DFT results

r2SCAN meta-GGA run on AlSc₂B₆ (P6/mmm, hexagonal) finished: mean atomic volume = 9.4 Å³ per atom
r²SCAN+rVV10 run on NaVO3 (R3c) finished: mean atomic volume = 10.6 Å³ per atom; vs observed: NaVO3 (Cc): volume 13.74 Å³/atom (diffraction)
r2SCAN meta-GGA run on In₃Li₂Si₂As (Imm2, orthorhombic) finished: mean atomic volume = 22.4 Å³ per atom
r2SCAN meta-GGA run on Na₇CN₂ (C2/m, monoclinic) finished: mean atomic volume = 24.4 Å³ per atom
r²SCAN+rVV10 run on MgZrOsSn (F-43m) finished: mean atomic volume = 17.7 Å³ per atom
r2SCAN meta-GGA run on Mo₇Si (Pm3̄, cubic) finished: mean atomic volume = 15.3 Å³ per atom
DFT (PBEsol) run on Nb₃TaC₄ (Cmmm, orthorhombic) finished: mean atomic volume = 11.0 Å³ per atom
r²SCAN+rVV10 run on V₂PdSe₆ (C2/m, monoclinic) finished: mean atomic volume = 20.3 Å³ per atom
r2SCAN meta-GGA run on SnSr₂ (Pnma, orthorhombic) finished: mean atomic volume = 38.3 Å³ per atom; vs observed: volume 37.94 Å³/atom (diffraction)
r²SCANh run on W₄Sr₃BaO₄N₈ (P1, triclinic) finished: mean atomic volume = 13.4 Å³ per atom
DFT-LDA run on Al₄Ru₃Ni (P4/mmm, tetragonal) finished: mean atomic volume = 12.5 Å³ per atom
r²SCAN+rVV10 run on Ca₂Na₂N (P3̄m1, trigonal) finished: mean atomic volume = 28.4 Å³ per atom
r2SCAN meta-GGA run on WNb₂ThSr₂O₁₂ (C2/c, monoclinic) finished: mean atomic volume = 14.0 Å³ per atom
r2SCAN meta-GGA run on AlNiPrCaO₆ (R3, rhombohedral) finished: mean atomic volume = 10.4 Å³ per atom
r2SCAN meta-GGA run on In16O17 (Amm2) finished: mean atomic volume = 17.6 Å³ per atom
HSE06 hybrid DFT run on α-NbBiO₄, non-spin-polarized finished: mean atomic volume = 14.0 Å³ per atom; vs observed: NbBiO4 (Pnna): volume 13.83 Å³/atom (diffraction)